According to DFT-HSE06, Ir$_3$Ca$_5$S$_6$O$_6$ in P$\bar{6}$2m, no. 189 (remark: doubtful) has a volume of 17 Å³ per atom.
According to DFT-r2SCAN, PtCu3 in Pm-3m has a volume of 13 Å³ per atom.
In the lab, FeCo (Pm-3m) shows a volume of 11.66 Å³/atom (diffraction). At the DFT-PBEsol level, FeCo in Cmme, no. 67 shows a volume of 11 Å³ per atom.
According to DFT-r2SCAN, Al$_2$Ga$_3$N$_3$Sb$_2$ in Cm, no. 8 has a volume of 18 Å³ per atom.
At the DFT-r2SCAN level, PdCaO$_3$ in P6$_3$22, no. 182 shows a volume of 14 Å³ per atom.
According to SG4, ZnTi$_3$ in Pm$\bar{3}$m, no. 221 has a volume of 16 Å³ per atom.
At the DFT-r2SCAN level, GaZnAsS in R3m, no. 160 shows a volume of 21 Å³ per atom.
At the DFT-r2SCAN level, Mn3V2PtC2 in Cm (remark: doubtful) shows a volume of 11 Å³ per atom.
According to DFT-PBEsol, Sn$_4$S$_7$O in R3m, no. 160 has a volume of 22 Å³ per atom.
At the DFT-r2SCAN level, Zn$_3$CaPS$_2$Cl in Immm, no. 71 shows a volume of 19 Å³ per atom.
At the DFT-PBEsol level, WSiGe in Amm2, no. 38 shows a volume of 14 Å³ per atom.
At the DFT-r2SCAN level, Al$_3$Ag$_3$Cu in R3, no. 146 shows a volume of 16 Å³ per atom.